With HSE06, we obtain for Na2MgHfS4 (P2/m, monoclinic) a computed band gap of 2.2 eV.

With r2SCAN, we obtain for La2Pd4InSb3 (P-4m2, tetragonal) a computed band gap of 0.0 eV.

With r2SCAN, we obtain for Hf2Ni9Ga (P4/mmm, tetragonal) a computed band gap of 0.0 eV.

With HSE06, we obtain for ordered Cs0.5K0.5Se0.5S0.5 (P3m1, trigonal) a computed band gap of 2.2 eV.

Calculations on BaRu2O8 (C2/m, monoclinic) with HSE06 yield a computed band gap of 1.1 eV.

Calculations on GeAs4Se8 (F-43m) with GW (G0W0 from r2SCAN) yield a computed band gap of 0.9 eV.

With HSE06, we obtain for Fr4US5 (I4, tetragonal) a computed band gap of 2.2 eV.

With HSE06, we obtain for BaCuTe2O7 (Ama2) a computed band gap of 3.6 eV.

Calculations on AgHgBrF2 (P21/m, monoclinic) with r2SCAN+rVV10 yield a computed band gap of 0.7 eV.

With HSE06, we obtain for Na2V(SO4)F3 (P-1, triclinic) a computed band gap of 3.5 eV.

Calculations on Fe11Ti5O24 (P1, triclinic) with r2SCAN+U yield a computed band gap of 1.0 eV.

With HSE06, we obtain for Rb2KCd2Cl7 (I4/mmm, tetragonal) a computed band gap of 3.9 eV.

Calculations on B-type Eu2O3 with HSE06 yield a computed band gap of 3.1 eV. As measured, Eu2O3 (B-form, C2/m) has an optical gap of 4.9 eV (film, 298 K, UV absorption edge).

With HSE06, we obtain for CsTlHgBr4 (P21/m, monoclinic) a computed band gap of 3.4 eV.

With HSE06, we obtain for NiZrSnSe3 (Cmcm, orthorhombic) a computed band gap of 0.0 eV.

Calculations on SrYb(OH)2Cl2 (P3m1, trigonal) with HSE06 yield a computed band gap of 2.2 eV.

With HSE06, we obtain for Li2AgI3 (Cc, monoclinic) a computed band gap of 4.1 eV.

With HSE06, we obtain for Li2PaCoH8 (P2/m, monoclinic) a computed band gap of 0.0 eV.

With HSE06, we obtain for ThGeI6 (P-31m) a computed band gap of 2.9 eV.

With r2SCAN, we obtain for Ti4TaNi5Sn5 (R3m, rhombohedral) a computed band gap of 0.0 eV.

Calculations on CaFeTeO6 (P-31c, trigonal) with HSE06 yield a computed band gap of 1.6 eV.

Calculations on Fr2PbF8 (C2/m, monoclinic) with HSE06 yield a computed band gap of 5.0 eV.

Calculations on Sr2YTaO6 (C2/m) with HSE06 yield a computed band gap of 5.3 eV. As measured, Sr2YTaO6 (P21/c) has a band gap of 4.7 eV (powder, diffuse reflectance).

With r2SCAN, we obtain for CaCuW2O8 (P-1, triclinic) a computed band gap of 1.5 eV.

Calculations on MgNbRhZn (F-43m, cubic) with HSE06 yield a computed band gap of 0.0 eV.

Calculations on K2NiRh3F12 (R-3m, rhombohedral) with r2SCAN+U yield a computed band gap of 0.0 eV.

Calculations on PbO (Pmn21, orthorhombic) with HSE06 yield a computed band gap of 2.6 eV. When PbO (litharge (α, tetragonal), P4/nmm) is measured, the band gap is 1.9 eV.

With r2SCAN, we obtain for Hf4ZnC2 (Cmcm) a computed band gap of 0.0 eV.

Calculations on CoIr3 (I4/mmm, tetragonal) with HSE06 yield a computed band gap of 0.0 eV.

With HSE06, we obtain for HfTeSe (P3m1, trigonal) a computed band gap of 0.3 eV.

Calculations on CoNi (C2/m, monoclinic) with r2SCAN yield a computed band gap of 0.0 eV.

Calculations on Ca2PbSe3 (Immm, orthorhombic) with HSE06 yield a computed band gap of 2.5 eV.